First-principles data

Compound & Symmetry & System & Method & Remark & Result & experiment \\
\hline
MgCo4O8 & R3m & - & r²SCAN & - & magnetic moment per atom 0.46 Bohr magnetons per atom & - \\
Sc2FeAlO6 & C2/m & - & HSE & - & calculated electronic band gap 0.00 eV & - \\
Co3Al2GeO8 & Imm2, #44 & -0.75% [100] uniaxial strain & rigid-ion Morse (force field) & - & E(ε) − E(0) 0.369 meV per atom; longitudinal stress in uniaxial tension (+) or compression (−) -1.623 GPa & - \\
Pb4S2TeSe & Pm, #6 & - & GGA-PBE & doubtful & hole conductivity effective mass (directional harmonic mean) 0.354 m_e & - \\
Ga3InN4 & P3m1, #156 & - & GW (G₀W₀@PBE) & - & calculated lowest direct band-gap energy E_dir 1.540 eV & Ga3InN4 (alloy, P63mc): band gap = 2.55 eV (film, 105 nm, 295 K, optical transmission) \\
GaB3N2As2 & P3m1 & - & PET-OMat-S (machine-learned potential) & doubtful: it includes the strain energy of another functional's geometry & enthalpy of formation 0.48 eV/atom & - \\
wurtzite MgO & P63mc, #186 & (11-20)-plane biaxial strain: +3% & MACE-MPA-0 (machine-learned potential) & - & frequency of the lowest Γ-point optical mode (negative values denote imaginary frequencies) 164.8 cm^-1 & - \\
1T-HfSe2 & P-3m1, #164 & - & HSE06@PBE & - & calculated electronic band gap 1.01 eV & band gap = 1.1 eV \\
Sn6CO & P312, #149 & - & r²SCAN & - & calculated electronic band gap 0.00 eV & - \\
BaSrIn4P4 & P-3m1, #164 & - & PET-OMat-S (machine-learned potential) & - & volume per atom 27.8 Å³ per atom & - \\
YSc4In3N8 & Pm & - & MACE-MPA-0 (machine-learned potential) & - & volume per atom 12.4 Å³ per atom & - \\
InGaSb2 & P3m1 & - & GGA-PBEsol & - & frequency of the lowest Γ-point optical mode (negative values denote imaginary frequencies) 31.87 cm^-1 & - \\
ZnSnPAs & I212121, #24 & (001)-plane biaxial strain: -1% & GGA-PBE & - & maximum distance from As to its first-shell neighbors 2.631 Å; εzz (z normal to the (001) plane) 0.937 % & - \\
Hf3Zr2CN4 & Immm, #71 & - & MACE-MPA-0 (machine-learned potential) & - & volume per atom 12.0 Å³ per atom & - \\
Ga2NAs & P-4m2, #115 & - & GGA-PBEsol & - & volume per atom 16.4 Å³ per atom & - \\
CsKHCl & P4mm, #99 & uniaxial ε_[001] = +2.4%, ε⊥ = 0 & GGA-PBEsol & doubtful & hole conductivity effective mass (directional harmonic mean) 1.132 m_e & - \\
Sr6N2BiAs & Fm-3m, #225 & at the lattice parameters of Sr6N2BiSb & GGA-PBE & without LO-TO splitting & maximum zone-center phonon frequency (no LO-TO splitting) 368 cm^-1 & - \\
HfVO4 & P21, #4 & - & PET-OMat-S (machine-learned potential) & - & frequency of the lowest Γ-point optical mode (negative values denote imaginary frequencies) 27.92 cm^-1 & - \\
Li2Sn2O5 & Ccc2, #37 & - & SevenNet-l3i5 (machine-learned potential) & - & enthalpy of formation -1.62 eV/atom & - \\
CoCuSi2 & Pmn21, #31 & (100)-plane biaxial strain: -0.75% & GGA-PBEsol & - & N(E) within ~0.2 eV of EF 0.372 states/eV per atom & - \\
WMo6C7 & P-6m2, #187 & (11-20)-plane biaxial strain: -1.6% & GGA-PBEsol & - & volume per atom 10.0 Å³ per atom & - \\
NbBiBr & P3m1, #156 & - & LDA (VWN) & - & N(E) within ~0.2 eV of EF 0.650 states/eV per atom; mean carrier speed at the Fermi energy 3.852 10⁵ m/s & - \\
W3Co3Ge2Si & P-6, #174 & - & GGA-PBE & - & density of states at the Fermi energy 0.963 states/eV per atom & - \\
TaReS3Se & P3m1, #156 & - & DFT-LDA & doubtful: it includes the strain energy of another functional's geometry & enthalpy of formation -0.76 eV/atom & - \\
wurtzite InSb & - & - & PET-OMat-S+D3(BJ) (machine-learned potential) & - & Voigt–Reuss–Hill shear modulus 16.72 GPa; E_VRH 43.68 GPa; c11 61.56 GPa; c12 31.84 GPa; c13 17.85 GPa; c33 80.39 GPa & InSb (zincblende, F-43m): shear modulus = 24.2 GPa (isotropic polycrystal average), Young's modulus = 61.9 GPa (isotropic polycrystal average) \\
CuInTe2 & I-42d & +0.75% biaxial strain in the (100) plane & GGA-PBEsol & - & volume per atom 29.8 Å³ per atom & unstrained CuInTe2 (I-42d): volume = 29.33 Å³/atom (diffraction) \\
Ta2NbAsO10 & Amm2 & - & optB88-vdW & - & calculated lowest direct band-gap energy E_dir 3.153 eV & - \\
Hf6CoNi3Si6 & Cm, #8 & (001)-plane biaxial strain: -1.5% & GGA-PBEsol & - & lattice parameter a 9.635 Å; unit-cell edge length b 3.745 Å; c 12.90 Å; theoretical density 10.52 g/cc; average distance from each atom to its closest neighbor 2.415 Å; min. Si–1NN distance 2.223 Å & - \\
IrCoNiSi6 & P3m1, #156 & under 4.5 GPa & GGA-PBEsol & - & volume per atom 13.2 Å³ per atom & - \\
SrCa2F6 & I4/mmm, #139 & +1.5% [100] uniaxial strain & GGA-PBEsol & - & volume per atom 14.3 Å³ per atom & - \\
Ga2PAs & R3m, #160 & - & GFN1-xTB (tight binding) & - & K0 63 GPa & - \\
PdTaNbSe6 & - & sheet, on the lattice of PdTaNbS6 & r²SCAN & - & E_vac − EF 5.05 eV & - \\